Simulation summary

SiGe [P$\bar{6}$m2], +2.4% biaxial strain parallel to (10$\bar{1}$0)
functional: CHGNet 0.3.0 (machine-learned potential)
min. optical phonon freq. at Γ (imag. as negative): 43.67 cm⁻¹

HfFe$_2$ [Fd$\bar{3}$m]
functional: SevenNet-l3i5 (machine-learned potential)
min. optical phonon freq. at Γ (imag. as negative): 118.5 cm⁻¹

Ru$_3$Sb [Pmmn]
functional: PBEsol
min. optical phonon freq. at Γ (imag. as negative): 87.47 cm⁻¹

PbTiO3 [R3m]
functional: PBEsol
min. optical phonon freq. at Γ (imag. as negative): 54.37 cm⁻¹
mean electronic dielectric constant ε$_∞$: 7.624
long-wavelength refractive index n$_∞$ averaged over polarisation directions: 2.761
optical birefringence (extraordinary minus ordinary): -0.155
expt.: PbTiO3 (P4mm): electronic permittivity = 7 (300 K); PbTiO3 (tetragonal, P4mm): refractive index = 2.75 (at 589 nm)

wurtzite AlN
functional: PET-OMAD-S+D3(BJ) (machine-learned potential)
min. optical phonon freq. at Γ (imag. as negative): 225.1 cm⁻¹

Pb$_2$SnTiO$_6$ [Pmm2]
functional: SevenNet-l3i5+D3(BJ) (machine-learned potential)
min. optical phonon freq. at Γ (imag. as negative): -59.17 cm⁻¹

ZrTiS$_4$ [P$\bar{3}$m1]
functional: PBE+D3(BJ)
min. optical phonon freq. at Γ (imag. as negative): 39.45 cm⁻¹

Fe$_3$Si [Pm$\bar{3}$m]
functional: SevenNet-l3i5 (machine-learned potential)
min. optical phonon freq. at Γ (imag. as negative): 179.7 cm⁻¹

Ga$_2$PAs [R3m], with the lattice vectors of In$_2$PAs
functional: GFN1-xTB (tight binding)
min. optical phonon freq. at Γ (imag. as negative): 47.17 cm⁻¹

anatase-type SnO$_2$, (100) in-plane biaxial strain of -4.5%, no out-of-plane cell relaxation
functional: PBEsol
min. optical phonon freq. at Γ (imag. as negative): 122.9 cm⁻¹
mean electronic dielectric constant ε$_∞$: 3.831
long-wavelength refractive index n$_∞$ averaged over polarisation directions: 1.957
expt.: unstrained SnO2 (P42/mnm): electronic permittivity = 4.05 (average over crystal directions); unstrained SnO2 (rutile, P42/mnm): refractive index = 2.006

BiSbBr6, sheet
functional: PET-OMAD-S (machine-learned potential)
min. optical phonon freq. at Γ (imag. as negative): 28.14 cm⁻¹

PbCd$_5$Se$_5$Te [Cm]
functional: PET-MAD-S 1.6 (machine-learned potential)
min. optical phonon freq. at Γ (imag. as negative): 16.42 cm⁻¹

GaSb$_3$Se$_2$Te$_4$ [Pm]
functional: PET-OMat-S+D3(BJ) (machine-learned potential)
min. optical phonon freq. at Γ (imag. as negative): 40.99 cm⁻¹

SnZnO$_2$ [P4/mmm]
functional: MACE-MPA-0 (machine-learned potential)
min. optical phonon freq. at Γ (imag. as negative): -244.4 cm⁻¹

KScHf2O6 [Amm2]
functional: SevenNet-0 (machine-learned potential)
min. optical phonon freq. at Γ (imag. as negative): -43.84 cm⁻¹

TiSi [Cmmm]
functional: PBEsol
min. optical phonon freq. at Γ (imag. as negative): 144.3 cm⁻¹